First-principles data

compound	space group	system	theory	V/N [A^3/atom]	experiment
monoclinic TaNbCN	Cm	uniaxial strain ∥ [010]: -3.6%	MACE-MPA-0 (machine-learned potential)	10.9	-
wurtzite AlSb	P63mc	-	PW91	30.0	AlSb (F-43m): volume = 28.86 Å³/atom (diffraction)
cubic RbAgF3	Pm-3m	uniaxial strain ∥ [111]: +1%	r²SCAN	16.5	unstrained RbAgF3 (I4/mcm): volume = 16.94 Å³/atom (diffraction)
rhombohedral CdCo2B2O7	R3c	-	PBE+U	14.0	-
hexagonal BaGaBO3F2	P-62c	-	SevenNet-0 (machine-learned potential)	13.1	BaGaBO3F2 (P63/m): volume = 12.54 Å³/atom (diffraction)
orthorhombic SnGe5	Imm2	+2.4% biaxial strain parallel to (100)	GGA-PBEsol	25.6	-
trigonal InGa3Al2N6	P3m1	-	GGA-PBEsol	11.7	-
rhombohedral Ge2C3	R-3m	-	rVV10	11.6	-
tetragonal LiAu3	I4/mmm	-	GGA-PBE	16.8	LiAu3 (Pm-3m): volume = 15.68 Å³/atom (diffraction)
orthorhombic Pt2AgCu5	Cmmm	+0.75% biaxial strain parallel to (010)	EAM (force field)	12.8	-
orthorhombic In4AsSb3	Cmmm	-	GGA-PBEsol	25.0	-
RbAlO2	Fd-3m	+2.4% biaxial strain in the (001) plane	RPBE	17.5	unstrained RbAlO2 (Fd-3m): volume = 15.47 Å³/atom (diffraction)
rhombohedral PtNi3Al4	R3	at 3 GPa	GGA-PBEsol	12.5	-
Ca2SnTeO6	C2/m	-	SevenNet-l3i5 (machine-learned potential)	13.7	-
TiTa3Nb2C3	Cm	-	PET-OMat-S (machine-learned potential)	13.9	-
trigonal Ga3AlN4	P3m1	at 20 GPa	GGA-PBE	10.8	-
rhombohedral CuGaPCl	R3m	uniaxial strain ∥ [0001]: +4.5%	GGA-PBE	21.6	-
cubic ZnO	F-43m	-	rigid-ion Morse (force field)	11.7	ZnO (P63mc): volume = 11.90 Å³/atom (293 K, diffraction)
MoGe	P213	-1% biaxial strain in the (001) plane	MACE-MPA-0 (machine-learned potential)	15.5	-
orthorhombic LiNb2O5	Cmmm	uniaxial strain ∥ [010]: +0.75%	r²SCAN	12.2	-
cubic WSe3	Pm-3m	-	GGA-PBE	30.2	-
cubic C	Fd-3m	uniaxial strain ∥ [110]: -0.5%	Tersoff (force field)	5.6	unstrained C (Fd-3m): volume = 5.67 Å³/atom (313 K, diffraction)
tetragonal SiC3	P-4m2	+3% biaxial strain parallel to (001)	TPSS	8.4	-
HfSnSe4	I-4	-	GGA-PBE	34.6	-